Formula & Space group & System & Method & Calculated bandgap energy [eV] & experiment \\
\hline
CaPdP2O6 & R3 & - & HISS & 3.42 & - \\
CdRh2O4 & Fd-3m & - & HSE06 & 2.75 & - \\
RuNi & P-3m1 & - & r2SCAN+rVV10 & 0.00 & - \\
MgZn3S3Se & Amm2 & -2% biaxial strain in the (001) plane & HSE06 & 3.07 & - \\
BaAgZn2Ga & Imm2 & under 4 GPa & r2SCAN & 0.00 & - \\
Sr2AgAuO4 & C2/m & biaxially strained by -0.5% in the (100) plane & HSE06 & 1.84 & - \\
Ca2BiSb2 & Immm & +1.2% biaxial strain in the (100) plane & SCAN & 0.00 & - \\
SrAl2O4 & C2 & -1.5% biaxial strain in the (010) plane & DD-r2SCANH & 8.06 & unstrained SrAl2O4 (P21): optical gap 6.5 eV (onset of fundamental absorption in VUV spectra) \\
ordered In0.75Ga0.25P0.25Sb0.75 & R3m & - & MS0 & 0.00 & - \\
Mo4InC2As & P-6m2 & - & HSE12s & 0.00 & - \\
TiPtNiZn & I-4m2 & -2.25% uniaxial strain along [100], other dimensions held & PBEsol & 0.00 & - \\
Na2Li2BaP2 & R-3m & - & HSE06 & 1.58 & - \\
CdZn2S3 & P3m1 & under 1.5 GPa & HSE06 & 2.63 & - \\
HfCo2Cu & P4/mmm & - & optPBE-vdW & 0.00 & - \\
TiGeO4 & Pmma & 2:2 superlattice & sX-LDA & 3.85 & - \\
ordered GaTe0.75Se0.25 & Pm & [100], [010] shear strain component = +1.5% & r2SCAN+D3(BJ) & 0.70 & - \\
La2AgIn3 & P3m1 & under 4.5 GPa & AM05 & 0.00 & - \\
LaTaO4 & Cmc2_1 & - & HSE06 & 4.94 & - \\
ordered Si0.5Ge0.5SSe & Imma & - & r2SCAN+D3(BJ) & 1.53 & - \\
GeH3Cl & Cmc2_1 & under 6 GPa & HSE06+D3 & 5.77 & - \\
ZrTi3Zn2N2 & Pm & - & r2SCAN & 0.00 & - \\
Hf3Zn & Pm-3m & - & LDA & 0.00 & - \\
Be2Zn3CdSe2Te4 & C2 & +1% uniaxial strain along [100] & r2SCAN & 1.79 & - \\
ordered Sr2SnTe0.5Se2.5 & C2/m & - & PBEsol & 1.13 & - \\